Calculated properties

## CrPt₁₂Sn₃ (P4/mmm), Ni_{Pt} (site 2 of 5), on 1 of 24 sublattice sites
PBEsol results
unit-cell edge length a: 3.958 Å
c-axis length: 15.87 Å
average distance from the impurity site to the 12 nearest atoms: 2.786 Å
ΔV/V (per-atom volumes): -0.822 %

## In5Al3P7As (R3m), Si substituting for P (site 6 of 7), 1 in 28
r2SCAN results
unit-cell edge length a: 4.072 Å
c-axis length: 80.45 Å
average distance from the impurity site to the 4 nearest atoms: 2.537 Å
ΔV/V (per-atom volumes): 0.183 %

## Fe4Co3 (I4/mmm)
r2SCAN results
unit-cell edge length a: 2.833 Å
c-axis length: 20.00 Å
theoretical density: 8.278 g/cm³
average nearest-neighbor distance: 2.453 Å
smallest interatomic separation: 2.451 Å

## FeCo4Ni2Pd (Pm)
r2SCAN results
unit-cell edge length a: 4.322 Å
b lattice parameter: 2.562 Å
c-axis length: 8.433 Å
theoretical density: 9.335 g/cm³
average nearest-neighbor distance: 2.454 Å
average nearest-neighbor distance around Pd (CN = 12): 2.567 Å

## Ga4Al4NP7 (P1), Hg substituting for Ga (site 3 of 4), 1 in 8
r2SCAN results
unit-cell edge length a: 3.809 Å
b lattice parameter: 6.567 Å
c-axis length: 12.63 Å
average distance from the impurity site to the 4 nearest atoms: 2.526 Å
ΔV/V (per-atom volumes): 1.788 %

## Ca7CuPt2O12 (C2), Ir substituting for Pt, 1 in 4
r2SCAN results
unit-cell edge length a: 9.130 Å
b lattice parameter: 9.323 Å
c-axis length: 6.481 Å
average distance from the impurity site to the 6 nearest atoms: 2.015 Å
ΔV/V (per-atom volumes): -0.121 %

## Fe₃Hf₂Pt (P6₃/mmc)
PBEsol results
remark: doubtful
unit-cell edge length a: 4.873 Å
c-axis length: 8.329 Å

## Cu2Al2S3Te (C2)
r2SCAN results
unit-cell edge length a: 12.06 Å
b lattice parameter: 5.474 Å
c-axis length: 5.487 Å
theoretical density: 4.132 g/cm³
average nearest-neighbor distance: 2.321 Å
lattice angle β of the conventional cell: 116.1 °

## EuGe₂Rh₂ (I4/mmm)
PBEsol results
unit-cell edge length a: 4.123 Å
c-axis length: 10.46 Å
theoretical density: 9.392 g/cm³
average nearest-neighbor distance: 2.589 Å
smallest interatomic separation: 2.436 Å
experiment: a = 4.164, c = 10.601 Å (CeAl2Ga2 type)

## monoclinic yttrium sesquioxide (C2/m)
HSE06 results
unit-cell edge length a: 13.94 Å
b lattice parameter: 3.480 Å
c-axis length: 8.593 Å
theoretical density: 5.487 g/cm³
average nearest-neighbor distance: 2.228 Å
lattice angle β of the conventional cell: 100.3 °
experiment: a = 13.892, b = 3.494, c = 8.614 Å (synchrotron powder XRD, on the paper's own axes), density 5.41 g/cm³ (monoclinic, theoretical (X-ray) density)

## Au2Sb (P63/mmc)
r2SCAN results
unit-cell edge length a: 4.133 Å
c-axis length: 8.868 Å
theoretical density: 13.05 g/cm³
average nearest-neighbor distance: 2.790 Å
smallest interatomic separation: 2.773 Å

## BRh₃Zr (Pm3̄m)
r2SCAN results
unit-cell edge length a: 4.110 Å
experiment: a = 4.094 Å (polycrystal)